Computed values

anatase HfO2 [I41/amd] by DFT-PBEsol -> static dielectric constant ε_0 12.8 [experiment: HfO2 (phase not stated): static permittivity 25 (gate dielectric)]
Ge2N2O [Cmc21] by DFT-PBE -> static dielectric constant ε_0 7.8
Cu3PS4 [Pmn21, no. 31] by DFT-r2SCAN -> static dielectric constant ε_0 9.9
Rb2SiF6 [Fm-3m, no. 225], [111] axis strained uniaxially by +1% by DFT-PBEsol -> static dielectric constant ε_0 5.5
chalcopyrite CuAlSe2, biaxially strained by -1.5% in the (001) plane by DFT-PBEsol (remark: doubtful) -> static dielectric constant ε_0 10.1 [experiment: unstrained CuAlSe2 (I-42d): static permittivity 8.28 (in the basal plane, polarised infrared reflectivity)]
PbTiO3 [Amm2] by DFT-PBEsol -> static dielectric constant ε_0 201.5 [experiment: PbTiO3 (perovskite, P4mm): static permittivity 190 (practical ceramic, possibly modified)]
Sn2SiGeO8 [Immm, no. 71], biaxially strained by +1% in the (001) plane by DFT-PBE (remark: doubtful) -> static dielectric constant ε_0 15.0
MgZnO2 [Pmn21, no. 31] by DFT-PBE -> static dielectric constant ε_0 7.8